First-principles data

mBEEF gives ZrHfY₂N₄ in No. 10 a density of states within about 0.4 eV of the Fermi level of 0.225 states/eV per atom. DFT (r2SCAN) gives L10 PtCo in No. 123 a density of states within about 0.4 eV of the Fermi level of 0.831 states/eV per atom, a spin polarisation near the Fermi level of -64.52 % and a largest spin moment on one atom of 2.118 μB. In experiments on it, the ordered moment is 1.7 μB (for Co, on a powder).